Simulation summary

According to LDA, ZnSnSiO5 in C2/c has a hole mass (harmonic mean over directions) of 2.005 m_e.
At the PBEsol level, Mg2HgZnSe4 in I-42m shows a hole mass (harmonic mean over directions) of 0.278 m_e, a shear modulus (Hill average) of 17.16 GPa, a Young's modulus (Hill average) of 46.47 GPa, an elastic constant C11 of 67.30 GPa and an elastic constant C12 of 47.40 GPa.
At the HSE12s level, Ag<sub>4</sub>Cl<sub>2</sub>IBr in No. 82 shows a hole mass (harmonic mean over directions) of 0.815 m_e.
According to r2SCAN-L, Mo<sub>3</sub>S<sub>5</sub>Te in No. 8 has a hole mass (harmonic mean over directions) of 1.001 m_e.
According to r2SCAN, CsAlSe2 in Ama2 (remark: doubtful) has a hole mass (harmonic mean over directions) of 2.299 m_e.
At the rVV10 level, HBiSe<sub>2</sub>O<sub>6</sub> in No. 36 shows a hole mass (harmonic mean over directions) of 1.963 m_e.
According to r2SCAN+rVV10, Mn<sub>2</sub>SnS<sub>6</sub> in No. 12 has a hole mass (harmonic mean over directions) of 0.944 m_e and a largest spin moment on one atom of 3.160 μB.
According to r2SCAN, BaPdO<sub>3</sub> in No. 12 (remark: doubtful) has a hole mass (harmonic mean over directions) of 2.420 m_e.
According to rVV10, a sheet of HfZr4Se10 in C2/m (1 layer) has a hole mass (harmonic mean over directions) of 0.181 m_e.
According to HSE06, TiSi2C3 in Imm2 (remark: doubtful) has a hole mass (harmonic mean over directions) of 0.872 m_e.
At the vdW-DF2 level, Mg2La2N2SO in Pm (remark: doubtful) shows a hole mass (harmonic mean over directions) of 1.662 m_e.
At the EV93 level, Ba<sub>3</sub>Lu<sub>2</sub>O<sub>6</sub> in No. 139 shows a hole mass (harmonic mean over directions) of 1.562 m_e.
According to HISS, In<sub>4</sub>Te<sub>3</sub>S in No. 42 has a hole mass (harmonic mean over directions) of 0.292 m_e.
According to HSE06, Ti<sub>3</sub>MnO<sub>8</sub> in No. 8 has a hole mass (harmonic mean over directions) of 2.964 m_e and a largest spin moment on one atom of 2.626 μB.
At the SCAN level, NaLi<sub>2</sub>Lu<sub>3</sub>Rh<sub>3</sub>Sb<sub>3</sub> in No. 44 shows a hole mass (harmonic mean over directions) of 0.218 m_e.
At the r2SCAN+D3(BJ) level, a sheet of MgCd<sub>2</sub>Cl<sub>6</sub> in No. 12 (2L) shows a hole mass (harmonic mean over directions) of 2.916 m_e.
According to HSE06, CoTeMoO6 in P21212 (remark: not the ground state) has a hole mass (harmonic mean over directions) of 4.479 m_e and a largest spin moment on one atom of 2.705 μB. As measured, it has an ordered moment of 3.59 μB (for Co, 2 K, powder neutron diffraction).
At the WC level, Pb3SSeTe in P21/m, no. 11 (remark: doubtful) shows a hole mass (harmonic mean over directions) of 0.343 m_e.
At the SCAN level, SrCa<sub>4</sub>Bi<sub>2</sub>O<sub>2</sub> in No. 25 shows a hole mass (harmonic mean over directions) of 0.192 m_e and an energy of mixing from Sr5Bi2O2 and Ca5Bi2O2 in the P4/mmm structure of 10.85 meV/atom.
According to PBEsol, Cs<sub>2</sub>NaLiGe<sub>2</sub>F<sub>12</sub> in No. 5 (remark: doubtful) has a hole mass (harmonic mean over directions) of 7.410 m_e.
At the vdW-DF-cx level, SrTl<sub>2</sub>O<sub>2</sub> in No. 166 (remark: doubtful) shows a hole mass (harmonic mean over directions) of 0.465 m_e.
According to SG4, BeZn<sub>2</sub>CdSeTe<sub>3</sub> in No. 8 has a hole mass (harmonic mean over directions) of 0.284 m_e and an energy of mixing from BeZn3SeTe3 and BeCd3SeTe3 in the Cm structure of 10.68 meV/atom.
At the LDA level, MgAl<sub>2</sub>Se<sub>4</sub> in No. 166 shows a hole mass (harmonic mean over directions) of 0.664 m_e.
According to r2SCAN, Mg2GeSiN4 in Pmn21 (remark: doubtful) has a hole mass (harmonic mean over directions) of 1.430 m_e.